At the HSE06 level, a pair made of a substitutional Si atom and a substitutional Sn atom in diamond (carbon) shows a complex binding energy for Si_C (q = 0) + Sn_C (q = 0) + 2 h⁺ → (Si_C–Sn_C) (q = +2) (positive = bound) of -0.87 eV, a complex binding energy for Si_C (q = 0) + Sn_C (q = 0) + h⁺ → (Si_C–Sn_C) (q = +1) (positive = bound) of -2.05 eV and a complex binding energy for Si_C (q = 0) + Sn_C (q = 0) → (Si_C–Sn_C) (q = 0) (positive = bound) of -3.44 eV. At the r2SCAN level, the (0001) surface of EuGe2-type CaSi2 (P-3m1) (ending in Si over Si and, on the other side, ending in Ca over Si) shows a mean surface energy γ of 1.23 J/m^2 and an average isotropic surface stress (positive = tensile) of -0.2 N/m. According to r2SCAN, the (111) facet of BaPtGe (barium platinum germanide) (P2₁3, #198) (outermost layer Pt, subsurface 3 Ge and, on the other side, outermost layer Ba, subsurface Ge) has a mean surface energy γ of 0.98 J/m^2 and an average isotropic surface stress (positive = tensile) of 0.1 N/m. At the HSE06 level, N replacing O in Ba₂Y₂O₅ (barium yttrium oxide) (C2/m, #12) (site 4i at 0.34 0 0.62) shows an ε(+2/0) − E_v of 1.30 eV, an E_c − ε(+2/0) of 3.05 eV, an ε(0/-1) − E_v of 1.82 eV and an E_c − ε(0/-1) of 2.53 eV. At the r2SCAN level, the (010) tungsten(VI) oxide surface (P2₁2₁2₁, #19) (outermost layer half a layer of WO, subsurface O) shows an outward displacement of the outermost O atoms relative to the slab centre of 0.77 Å and an outward displacement of the outermost W atoms relative to the slab centre of -0.95 Å. Experimentally, MnAl2(PO4)2(OH)2·8H2O (P-1) has a volume of 8.25 Å³/atom (diffraction). At the r2SCAN+U level, mangangordonite (MnAl₂(PO₄)₂(OH)₂·8H₂O) shows a volume of 8 Å^3/atom. At the r2SCAN with HSE06 band edges level, a missing Mg atom in monoclinic barium magnesium disilicate shows an ε(+2/+1) − E_v of 1.11 eV, an E_c − ε(+2/+1) of 5.14 eV, an ε(-1/-2) − E_v of 2.60 eV and an E_c − ε(-1/-2) of 3.65 eV. According to HSE06, a Zn interstitial in silver zinc phosphate (P2₁, #4) (remark: further charges may be stable) has an ε(+2/0) − E_v of 2.66 eV and an E_c − ε(+2/0) of 1.23 eV. At the r2SCAN with HSE06 band edges level, N replacing O in silver orthoborate (R-3c, #167) shows a number of unpaired spins in charge state +1 of 0.00, a number of unpaired spins in charge state 0 of 1 and a number of unpaired spins in charge state -1 of 0.00. At the r2SCAN with HSE06 band edges level, Ti vacancy in SrTiO3 (R-3c) (in the growth that favours it most) (remark: further charges may be stable; By its imaginary polar vibration the perfect crystal would distort at 0 K, and these numbers are for the undistorted form) shows a formation energy at the VBM for charge state +2 of 3.36 eV, a formation energy at the VBM for charge state +1 of 4.26 eV, a formation energy at the VBM for charge state 0 of 5.40 eV, a formation energy at the VBM for charge state -1 of 6.79 eV, a formation energy at the VBM for charge state -2 of 8.43 eV and a formation energy at the VBM for charge state -4 of 9.74 eV. According to r2SCAN, HfNbP (hafnium niobium phosphide) (Pnma, #62) has a ΔH_f of -1.1 eV/atom. According to r2SCAN+rVV10 with HSE06 band edges, Al on Mg's site in Mg2Cd2Te3Se (C2) has an ε(+1/0) − E_v of 2.29 eV and an E_c − ε(+1/0) of 0.03 eV.